Calculated properties

Task: estimate the r2SCAN meta-GGA result for substitutional Au on the Ni site (Au_Ni) (site 4 of 4) in MnFe2Ni3 (P4/mmm) (x_Au = 8.33%).
Answer: N(E) within ~0.4 eV of EF 0.528 states/eV per atom, spin polarization P close to the Fermi level -51.03 %, total magnetic moment per cell 45.13 μ_B and maximum spin magnetic moment on a single atom 3.674 μ_B

Q: What does SevenNet-l3i5 (machine-learned potential) give for substitutional Zn on the Co site (Zn_Co) in CoPt3 (Pm-3m) (1 out of 8)?
A: The substitutional energy is -0.94 eV.

Task: estimate the r2SCAN meta-GGA result for a (1 1 0)-oriented surface of Ta3Ru2Al (P4/mmm) (film 6.3 angstroms in thickness).
Answer: specific surface energy 2.30 J/m2

Q: What does PBEsol+DMFT give for a neutral O vacancy (V_O) (next to 2 Bi and 1 Pt) in NiPtBi2O8 (P2/m) (calculated in a cell of 24 atoms)?
A: The largest local d moment surviving at long times in the paramagnet is 1.757 μ_B and the largest instantaneous d-shell magnetic moment is 1.837 μ_B.

Task: estimate the optB88-vdW result for SrRuP (P4/nmm).
Answer: N(E) within ~0.4 eV of EF 0.553 states/eV per atom

Task: estimate the DFT-LDA result for Li3Si (Immm).
Answer: volume 13.7 Å^3/atom

Q: What does r2SCAN meta-GGA give for BaFe2P2O8 (R-3)?
A: The cell parameter a is 4.848 Å and the c is 23.54 Å.
In experiments on it, a = 4.873, c = 23.368 Å (293 K).

Task: estimate the r²SCAN+rVV10 result for a sheet of BaV2F12 (P1) (2 layers).
Answer: IP 10.40 eV